DFT results

[RPBE on rescaled PBEsol geometries] cubic W (tungsten) [Im3̄m], (533) slab, non-reconstructed, misoriented from the (211) plane (remark: not checked against measurements): work function = 4.10 eV [experiment: W (Im-3m): work function 4.5 eV (bulk metal)]
[GGA-PBEsol] Co [P63/mmc], (30-32) surface, unreconstructed, terrace ending in a close pair of planes, vicinal to (10-11), lowest-energy edge termination in PBEsol, whose least coordinated atom is Co with 8 neighbours (remark: not checked against measurements): work function = 4.91 eV [experiment: Co (phase not stated): work function 5 eV (typical literature value)]
[r2SCAN meta-GGA] cubic HfN (hafnium nitride) [Fm3̄m], (111) slab, slab thickness 15.7 Å, surface cell 1×1, ions relaxed, plane spacing d = 1.31 Å at the cut, as-cut terminations N and Hf (remark: r2SCAN probably overstates the clean faces' magnetism): work function (on the side cut with N outermost) = 6.30 eV, work function (on the side cut with Hf outermost) = 4.52 eV
[r2SCAN+rVV10 on rescaled PBEsol geometries] cubic TiN (titanium nitride) [Fm3̄m], (375) slab, stepped surface vicinal to Ti-ended (111), unreconstructed, PBEsol ground-state edge termination at mid-range μ, 3-fold coordinated Ti as least-coordinated atom, 1 more N atom per period than bulk and terraces (remark: not checked against measurements; run without spin, though a magnetic state lies lower): work function = 4.00 eV [experiment: TiN (Fm-3m): work function 3.75 eV]
[r2SCAN meta-GGA] orthorhombic IrSi (iridium monosilicide) [Pnma], (010) slab, MnP-type structure, axes b < a < c, 16.3 Å slab, relaxed in the 1×1 cell, cut between atomic planes 1.63 Å apart, with Ir and Si outermost on both sides (remark: r2SCAN probably overstates the clean faces' magnetism): work function = 4.95 eV [experiment: IrSi (Pnma): work function 5.08 eV (photoemission in UHV)]